Computed values

r2SCAN run on diamond-cubic Ge in Fd-3m, (001) surface, 14.4 Å film, hydrogen-capped finished: CBM depth below vacuum = 3.9 eV
PBE+D3(BJ) run on zinc-blende CdSe in F-43m, (110) surface, 6.5 Å film finished: CBM depth below vacuum = 4.1 eV; vs measured: CdSe (wurtzite, P63mc): electron affinity 4.95 eV (300 K)
r2SCAN run on hafnium germanate (HfGeO₄) in Cmmm, (100) face, film thickness 9.7 Å finished: CBM depth below vacuum = 6.8 eV
rSCAN run on Ga₃P₂Sb in P3m1, (112̄0) face, film thickness 7.9 Å finished: CBM depth below vacuum = 4.1 eV
PBEsol run on Ge₇C in P3m1, (112̄0) face, film thickness 9.5 Å finished: CBM depth below vacuum = 4.4 eV
PW91 run on Hf₃As₂S₃ in P6̄2m, (101̄0) face, film thickness 6.2 Å finished: CBM depth below vacuum = 3.2 eV
PBE0@PBE run on ordered Hf₀.₅Zr₀.₅O₂ in Pmmn, (100) face, film thickness 3.5 Å finished: CBM depth below vacuum = 1.3 eV
LAK run on PbCdSeTe in P3m1, (112̄0) face, film thickness 9.2 Å finished: CBM depth below vacuum = 3.2 eV
AM05 run on Zn₄HgSe₄Te in Imm2, (100) face, film thickness 8.4 Å finished: CBM depth below vacuum = 4.1 eV
HSEsol run on BSb in F-43m, (110) surface, 3.7 Å film finished: CBM depth below vacuum = 3.9 eV
HSE06@PBE run on MoWS₂Se₂ in Cm, ultrathin sheet, 1-layer finished: CBM depth below vacuum = 3.4 eV
r2SCAN run on potassium phosphide (K₃P) in P6₃/mmc, (0001) face, film thickness 20.3 Å finished: CBM depth below vacuum = 1.5 eV
revPBE+D3(BJ) run on SnPbO₂ in P4/nmm, ultrathin sheet, 4-layer stack finished: CBM depth below vacuum = 3.9 eV
vdW-DF run on ScInO3 in R3c, (11-20) surface, 5.4 Å film finished: CBM depth below vacuum = 4.5 eV
vdW-DF2 run on β-Ga2O3 in C2/m, (100) surface, 6.0 Å film finished: CBM depth below vacuum = 5.3 eV; vs measured: electron affinity 4 eV (single crystal, (100) face, photoemission spectroscopy)
LDA run on In₃PAs₂ in Imm2, (010) face, film thickness 19.0 Å finished: CBM depth below vacuum = 4.6 eV